Simulation summary

Within r2SCAN, Ge substituting for O (GeO) (site 2 of 2) in ramsdellite TiO2 (space group Pnma) (site fraction 1/16) is found to have a unit-cell parameter a of 9.269 Å, a b of 2.978 Å, a c of 5.194 Å, a mean dopant–neighbour distance over the 3 closest atoms of 2.306 Å and a ΔV/V (per-atom volumes) of 5.218 %.

Within r2SCAN, the (110) surface of TaNbMoMn (space group P4mm) (11.0 Å film) (remark: doubtful: the cells may be in different spin or electronic states, so their differences needn't come from the stated change) is found to have a workfunction of 4.55 eV.

Sc substituting for Hf (ScHf) (site 1 of 2) in C5 Hf4 Nb1 (space group C2/m) (site fraction 1/12) was studied in r2SCAN, where its N(E) within ~0.4 eV of EF equals 0.197 states/eV per atom.

In substituting for Ge (InGe) (site 6 of 8) in Ge8 Si1 Sn5 (space group Imm2) (site fraction 1/16) was studied in LDA, where its N(E) within ~0.4 eV of EF equals 0.119 states/eV per atom.

Fe1 Pt2 Ti1 (space group I4/mmm) was studied in PBEsol, where its B0 equals 233 GPa.

Cr1 Hf1 N3 Ti1 (space group P3m1) was studied in PBEsol (remark: not the ground state), where its cell volume per atom equals 9.7 Å^3/atom.

NiAs-type CoS (space group P63/mmc) was studied in r²SCAN+rVV10, where its cell volume per atom equals 12.2 Å^3/atom. In the lab, CoS (P63/mmc) shows a volume of 12.66 Å³/atom (diffraction).

Within PBEsol, Cd1 Mg1 O4 Zn2 (space group I-4m2) is found to have an E_form of -1.57 eV/atom.

Within HSE06, a (001)-oriented surface of Al1 Fe2 (space group I4_1/amd) (11.2 Å thin film) (remark: doubtful) is found to have a workfunction of 4.56 eV.

Cd substituting for Ga (CdGa) (site 3 of 3) in ordered Ga0.75Al0.25As (space group P2_1) (site fraction 1/12) was studied in HSE06, where its calculated HOMO-LUMO energy gap ΔEHL equals 0.000 eV.

Within WC, a (110)-oriented surface of Al8 Au1 (space group I4/mmm) (12.0 Å thin film) (remark: doubtful) is found to have a N(E) within ~0.2 eV of EF of 0.374 states/eV per atom.

A neutral vacancy on the O sublattice (VO) (site 1 of 3) in Ba1 O4 Si1 Sr1 (space group P2_1/m) (28-atom cell, μi = μi(pure element)) was studied in r2SCAN, where its defect formation energy equals 6.13 eV.